Computed values

DFT (PBEsol) gives AgHgPS4 in I-4 a hole mass (harmonic mean over directions) of 0.696 m_e.
DFT (r2SCAN) predicts that Pb2ScBiO6 in R-3 (remark: doubtful) has a hole mass (harmonic mean over directions) of 1.601 m_e.
DFT (LDA) predicts that rhombohedral MgPb4S5 in No. 166 (remark: doubtful: the gap is so narrow that the bands may be inverted) has a hole mass (harmonic mean over directions) of 0.167 m_e.
DFT (PBEsol) gives trigonal ordered Mg0.25Zn0.75Se in No. 156 a hole mass (harmonic mean over directions) of 0.295 m_e, a shear modulus (Hill average) of 23.42 GPa, a Young's modulus (Hill average) of 62.17 GPa, an elastic constant C11 of 94.62 GPa and an elastic constant C12 of 46.28 GPa.
hybrid DFT (HSE06) gives triclinic Li4SiGeS6 in No. 1 (remark: doubtful) a hole mass (harmonic mean over directions) of 0.910 m_e.
HSE06+D3 predicts that C22H12S4 in P-1 (at 2 GPa) (remark: doubtful: two programs disagree under rVV10) has a hole mass (harmonic mean over directions) of 3.086 m_e.
When unstrained TiO2 (anatase, I41/amd) is measured, the hole mass is 0.8 m_e. mBEEF gives anatase TiO2 (strained +1.12% in shear between [001] and [100]) a hole mass (harmonic mean over directions) of 1.527 m_e, an energy relative to the unstrained cell of 0.344 meV/atom and a shear stress of 0.576 GPa.
Experimentally, WSe2 (single layer, P63/mmc) has a hole mass of 0.54 m_e (monolayer, film, ARPES). r2SCAN+D3(BJ) predicts that hexagonal WSe2 in No. 187 (biaxial ε∥ = -1.5%, (0001) plane) has a hole mass (harmonic mean over directions) of 1.011 m_e, an energy relative to the unstrained cell of 7.330 meV/atom and a mean in-plane stress, positive in tension of -3.722 GPa.
mBJ predicts that orthorhombic Na2NiO2 in No. 71 (remark: doubtful) has a hole mass (harmonic mean over directions) of 4.342 m_e.
GAM gives rhombohedral InGaZnO4 in No. 160 (biaxial ε∥ = +3%, (11-20) plane) a hole mass (harmonic mean over directions) of 1.089 m_e, an energy relative to the unstrained cell of 15.02 meV/atom and a mean in-plane stress, positive in tension of 6.896 GPa.
SCAN+rVV10 gives ZrS2 in P63mc a hole mass (harmonic mean over directions) of 0.841 m_e.
DFT (r2SCAN) gives tetragonal LiZn2SbSe4 in No. 121 a hole mass (harmonic mean over directions) of 0.735 m_e.